DFT results

DFT-r2SCAN run on orthorhombic Al4Ca3Si4 (space group Immm, orthorhombic) finished: magnetic moment per atom = 0.0 μB per atom
DFT-r2SCAN run on hexagonal BGe3Zr5 (space group P63/mcm, hexagonal) finished: magnetic moment per atom = 0.0 μB per atom
r²SCAN+rVV10 run on Ba2NbO2F4 (space group I4/mmm) finished: width of the transparency window above the lowest plasmon = 2.85 eV, width of the hyperbolic energy window = 1.35 eV, C* value in CIELAB colour space = 11, L* = 23, CIELAB a* = 0.00, color coordinate b* = -11
DFT-r2SCAN run on hexagonal CsMoN4Nb (space group P63, hexagonal) finished: average volume per atom = 21 Å³ per atom
rev-vdW-DF2 run on trigonal H7Sr2Y (space group P3m1, trigonal) finished: magnetic moment per atom = 0.0 μB per atom
r²SCAN, from the optical spectrum run on orthorhombic CaN2Sr3Tl2 (space group Amm2, orthorhombic) finished: ωp,intra = 2.76 eV
DFT-r2SCAN run on monoclinic CuNiS4 (space group P21/c, monoclinic) finished: average volume per atom = 16 Å³ per atom
DFT-r2SCAN run on orthorhombic lithium perchlorate (space group Pna21, orthorhombic) finished: heat of formation = -0.6 eV/atom [experimental value: LiClO4 (Pnma): formation enthalpy -380.3 kJ/mol, or -0.6569 eV/atom (powder, 298.15 K, solution calorimetry)]